Calculated properties

Compound, Space group, Case, Functional, Remark, Highest phonon wavenumber at q = 0 (without LO–TO splitting) [cm-1], expt.
cubic gallium nitride, -, -, LDA, without LO-TO splitting, 593, highest zone-centre phonon 552 cm⁻¹
AlAs3Ga2, Imm2, +3% uniaxial strain along [010], PET-OMAD-S (machine-learned potential), without LO-TO splitting, 340, -
BaO3Ta, Pm-3m, "+3% biaxial strain in the (111) plane, other dimensions held", PBE, without LO-TO splitting, 466, -
cubic STO, Pm-3m, +2% biaxial strain in the (111) plane, PBE, without LO-TO splitting, 493, "unstrained SrTiO3 (cubic perovskite, Pm-3m): highest zone-centre phonon 546 cm⁻¹ (earlier experimental reports)"
rocksalt hafnium nitride, -, -, PBE, without LO-TO splitting, 497, -
PbZrO3, P4mm, -2% biaxial strain in the (001) plane, PET-MAD-S 1.6 (machine-learned potential), without LO-TO splitting, 581, -
Al4CuRu, P4/mmm, -, PBEsol, without LO-TO splitting, 397, -
Nb2AsP, Imm2, -, PET-OMAD-S (machine-learned potential), without LO-TO splitting, 361, -
GePb4, R-3m, -, MACE-MPA-0 (machine-learned potential), without LO-TO splitting, 157, -
ordered Ga0.4Al0.6P0.4As0.6, R3m, -, MACE-MPA-0 (machine-learned potential), without LO-TO splitting, 408, -
CuInSSe, Pmm2, -0.75% uniaxial strain along [100], MACE-MPA-0 (machine-learned potential), without LO-TO splitting, 264, -
AlBNSb, P-6m2, -, PET-MAD-S 1.6+D3(BJ) (machine-learned potential), without LO-TO splitting, 945, -